tetragonal RhRuLaAs2 (space group I-4m2)
functional: r2SCAN
magnetic moment: 0.00 μ_B/atom

rhombohedral GdLaI6 (space group R-3)
functional: r²SCAN+rVV10
ΔH_f: -1.58 eV per atom

monoclinic FeTlSe2 (space group C2/m)
functional: r²SCAN+rVV10
crystallographic density D_x: 6.70 g/cm3
E_compound − E_competing phases: -71 meV/atom
cohesive energy: 3.63 eV per atom

tetragonal Ir2Os4Hf2B (space group P4/mmm)
functional: r2SCAN
magnetic moment: 0.00 μ_B/atom

orthorhombic As4S (space group Cmcm)
functional: HSE06
theoretical smallest direct gap: 1.12 eV

CsSrBi (space group P63/mmc)
functional: r²SCAN+rVV10
atomic volume: 40.2 Å3/atom

cubic WPdSr2O6 (space group Fm-3m)
functional: r2SCAN
maximum local magnetic moment: 1.25 μB
magnetisation μ_0M: 0.00 T
ferromagnetic stabilization energy relative to the lowest competing magnetic order: -110.2 meV per magnetic atom

CaSnN2 (space group R-3m)
functional: r²SCANh
theoretical energy band gap: 2.89 eV
experiment: band gap 2.3 eV (UV-vis diffuse reflectance)